First-principles data

Q: What does rev-vdW-DF2 give for SbBN2 (space group P-3m1, #164) ([0001] axis strained uniaxially by +1.5%)?
A: The computed smallest direct gap is 2.190 eV.

Q: What does PBE0@PBE give for InGa2AlO6 (space group Cm, #8)?
A: The computed smallest direct gap is 4.637 eV.

Task: estimate the revPBE result for PbZnSSe (space group P3m1, #156) (pressurized to 2 GPa).
Answer: computed smallest direct gap 0.953 eV

Q: What does HSE06@PBE give for Ca2LaNbO6 (space group Fm-3m, #225)?
A: The computed smallest direct gap is 4.611 eV.

Q: What does HSE06@PBE give for Cs2ZnF4 (space group I4/mmm, #139) (pressurized to 2 GPa)?
A: The computed smallest direct gap is 8.039 eV.

Q: What does HSE06@PBE give for SnSi4 (space group C2, #5) (keeping the GeSi4 lattice)?
A: The computed smallest direct gap is 1.563 eV.

Task: estimate the HSE06@PBE result for a 2D slab of SnO2.
Answer: computed smallest direct gap 4.897 eV

Q: What does HSE06@PBE give for Hg2CdTe3 (space group C2, #5)?
A: The computed smallest direct gap is 1.263 eV.

Q: What does GGA-PBE give for ScNbO4 (space group Cmmm)?
A: The computed smallest direct gap is 2.228 eV.
In experiments on ScNbO4 (monoclinic wolframite-type, P2/c), the band gap is 4.8 eV (powder, UV-vis diffuse reflectance).

Q: What does HSE06 give for SnSi2 (space group I-4m2, #119) (biaxially strained by +1.6% in the (110) plane, cell otherwise fixed)?
A: The computed smallest direct gap is 0.946 eV.

Task: estimate the LDA result for ZrSnS3Se (space group P3m1).
Answer: computed smallest direct gap 1.168 eV

Q: What does AM05 give for MoWO6 (space group P4mm, #99) (remark: doubtful: the gap is so narrow that the bands may be crossed or inverted)?
A: The computed smallest direct gap is 0.132 eV.

Q: What does HSE06@PBE give for Ca5Cl2Br8 (space group P4/n, #85)?
A: The computed smallest direct gap is 5.882 eV.

Q: What does AM05 give for ScN (space group P63mc) (on the lattice of InN)?
A: The computed smallest direct gap is 2.833 eV.
Experimentally, unstrained ScN (rock-salt, Fm-3m) has a smallest direct gap of 2.1 eV.

Q: What does HSE06@PBE give for K5AgS3 (space group P-62m, #189) ((0001)-plane biaxial strain: +1.5%)?
A: The computed smallest direct gap is 2.140 eV.

Q: What does HSE06@PBE give for InBAlN3 (space group P3m1, #156)?
A: The computed smallest direct gap is 1.405 eV.

Task: estimate the HSE06 result for WMoTe4 (space group P-6m2) (+4.5% biaxial strain in the (0001) plane).
Answer: computed smallest direct gap 1.052 eV

Task: estimate the LDA result for Pb2Se2VO8Cl (space group P21, #4) (pressurized to 2 GPa).
Answer: computed smallest direct gap 1.184 eV

Task: estimate the HSE06@PBE result for SrZnSeTe (space group R3m, #160).
Answer: computed smallest direct gap 1.993 eV

Task: estimate the GGA-PBE result for Ge6SSe2Te3 (space group C2) (+0.5% biaxial strain in the (001) plane).
Answer: computed smallest direct gap 0.251 eV

Q: What does PBE0 give for HgO (space group F-43m) (remark: doubtful: the k-mesh, or the interpolation on it, may be too coarse)?
A: The computed smallest direct gap is 0.520 eV.

Q: What does GW (G0W0@PBEsol) give for γ-CuI (space group F-43m)?
A: The computed smallest direct gap is 2.139 eV.
In the lab, CuI (F-43m) shows a band gap of 2.95 eV (sphalerite, 298 K, direct).

Task: estimate the HSE06@PBE result for CsRbZrCl6 (space group F-43m) (+0.8% uniaxial strain along [110]).
Answer: computed smallest direct gap 5.369 eV

Task: estimate the HSE06@PBE result for Li12WMoN8 (space group P-4m2).
Answer: computed smallest direct gap 4.239 eV